According to DFT (PBE), ordered LuIn0.5Ga0.5O3 [P-6m2] has a calculated electronic band gap of 2.30 eV.

According to rSCAN, GaAl2P3 [I-4m2] (-2% (100) biaxial strain) has an atomic volume of 19.9 Å^3/atom.

According to DFT (PBEsol), Ag3Bi3AuSb [Pmm2] (on the lattice of Ag3In3AuSb) has a D(E) averaged from about 0.2 eV below to about 0.2 eV above EF of 0.338 states/eV per atom.

At the DFT (PBEsol) level, MnFe2Ge [Fm-3m] shows a D(E) averaged from about 0.2 eV below to about 0.2 eV above EF of 1.017 states/eV per atom, a mean Fermi velocity ⟨vF⟩ of 1.359 10⁵ m/s, a spin polarisation near the Fermi level of 94.50 %, a largest on-site spin moment of 2.532 μ_B, a free-carrier plasma energy averaged over all directions of 2.644 eV and a bulk resistivity × MFP, directional mean of 12.67 10⁻¹⁶ Ω m².

According to DFT (PBEsol), MnFe4Pd5 [P2/m] has a net magnetic moment μ of 1.71 μ_B/atom.

At the DFT (PBEsol) level, Pb2CuO3 [Immm] shows an atomic volume of 14.8 Å^3/atom.

At the PBE+U level, GdNiHg2Ga2 [Cmcm] shows a largest on-site spin moment of 6.930 μ_B.

According to DFT (PBE), Ga2AlAs2Sb [Cm] has a cell length a of 13.82 angstrom, a lattice parameter b of 4.175 angstrom, a c of 5.887 angstrom, a volumetric mass density of 4.731 g/cm^3, an average nearest-neighbour interatomic distance of 2.516 angstrom and a lattice angle β of the conventional cell of 115.1 deg.

According to DFT (PBE), W6AlSiC4 [P-6m2] has a ΔHf of 0.13 eV per atom.

According to DFT (PBEsol), a sheet of GeSe (+4.8% uniaxial strain along a shortest lattice vector, other dimensions held) has a strain energy per atom of 14.85 meV per atom and a uniaxial membrane stress (negative in compression) of 2.483 N/m.

At the PET-OMat-S (machine-learned potential) level, Ni4ZnAl3 [P4/mmm] shows a ΔHf of -0.56 eV per atom.

According to hybrid DFT (HSE06), Ge6SSe3Te2 [C2/m] has a calculated electronic band gap of 0.22 eV.

At the optB88-vdW level, B2 AlCo shows an atomic volume of 11.5 Å^3/atom.

According to PET-MAD-S 1.6 (machine-learned potential), ordered Cd0.2Zn0.8Se [I-4m2] (applied [110]–[001] shear of +1.5%) has a strain energy per atom of 0.577 meV per atom and a τ_shear of 0.509 GPa.

According to DFT (PBEsol), CoAg2Al [P3m1] (P = 10 GPa) has a cell length a of 2.742 angstrom, a c of 8.403 angstrom, a volumetric mass density of 9.157 g/cm^3 and an average nearest-neighbour interatomic distance of 2.514 angstrom.

According to DFT (PBEsol), ordered MgGe0.5Si0.5N2 [P2_1] has a cell length a of 5.390 angstrom, a lattice parameter b of 5.073 angstrom, a c of 6.550 angstrom, a volumetric mass density of 3.808 g/cm^3, an average nearest-neighbour interatomic distance of 1.853 angstrom and a lattice angle β of the conventional cell of 90.14 deg.

According to r²SCAN+D3(BJ), MgZnO2 [P-4m2] (at 15 GPa) has an atomic volume of 10.0 Å^3/atom.

At the SevenNet-l3i5 (machine-learned potential) level, RbBrF6 [R-3] shows an atomic volume of 16.8 Å^3/atom.

At the DFT (PBEsol) level, ordered Ta0.4Nb0.6P [R-3m] shows a ΔHf of -0.61 eV per atom.

According to CHGNet 0.3.0 (machine-learned potential), B6P [R-3m] (-2% biaxial strain in the (10-10) plane) has a strain energy per atom of 5.132 meV per atom and a ⟨σ∥⟩ (tension positive) of -4.820 GPa.

Experiment gives GaN (P63mc) a C44 of 101 GPa (wurtzite), a Poisson's ratio of 0.183 (298 K), a microindentation hardness of 12 GPa (300 K), a longitudinal speed of sound of 7.799 km/s (single crystal, average of measured single-crystal elastic constants), a transverse speed of sound of 4.444 km/s (single crystal, average of measured single-crystal elastic constants) and a Debye temperature of 653 K (single crystal, from elastic constants, average of measured single-crystal elastic constants). According to GFN1-xTB (tight binding), wurtzite GaN [P6_3mc] has a c44 of 42.48 GPa, a Poisson's ratio from the Hill-averaged bulk and shear moduli of 0.270, a calculated Vickers hardness (empirical relation) of 7.989 GPa, a vL (polycrystal) of 5.597 km s⁻¹, a transverse acoustic velocity vT in polycrystalline form of 3.140 km s⁻¹ and an elastic Debye temperature θD of 443.0 K.

According to DFT (r2SCAN), wurtzite MgS [P6_3mc] has a lowest optical phonon frequency at Γ (imaginary shown as negative) of 91.85 cm-1.

At the LAK level, Y3Sc4N7 [Cm] (remark: doubtful: it includes the strain energy of another functional's geometry) shows a ΔHf of -1.96 eV per atom.

Experimentally, AuSb2 (Pa-3) has a volume of 24.60 Å³/atom (diffraction). At the DFT (LDA) level, AuSb2 [Pa-3] shows an atomic volume of 24.2 Å^3/atom.

According to DFT (r2SCAN), ordered Ba0.5Sr0.5ZrO3 [P4/mmm] (+3% (001) biaxial strain) has a lattice strain perpendicular to the (001) planes of -1.338 %.

At the DFT (PBEsol) level, GeVCSn [P3m1] (at the lattice parameters of GeSiCSn) (remark: doubtful: the result may have an error that comes from the set-up or the analysis) shows a mean first-shell distance at the V site of 2.291 angstrom.

According to DFT (PBE), ordered Ga0.2Al0.8P [Imm2] has an atomic volume of 20.9 Å^3/atom.

According to PET-MAD-S 1.6 (machine-learned potential), ZrMoCS [P-6m2] (-0.5% (0001) biaxial strain) has a strain energy per atom of 0.622 meV per atom and a ⟨σ∥⟩ (tension positive) of -1.383 GPa.

According to DFT (PBE), Ba3SnNb2O9 [P-3m1] (applied [11-20]–[1-100] shear of +2.25%) has a harmonic mean of the directional hole effective masses of 0.494 m_0.

According to DFT (PBEsol), Hf3ZrTi2N6 [P-1] (remark: doubtful: it relaxed to a cell whose proportions differ from the given one's by over 8%) has a ΔHf of -1.87 eV per atom.

According to vdW-DF, Cu3In [P-3m1] (remark: doubtful) has a D(E) averaged from about 0.2 eV below to about 0.2 eV above EF of 0.315 states/eV per atom.

At the PBE0 level, ordered AuCl0.5I0.5 [P3m1] shows a calculated electronic band gap of 0.37 eV.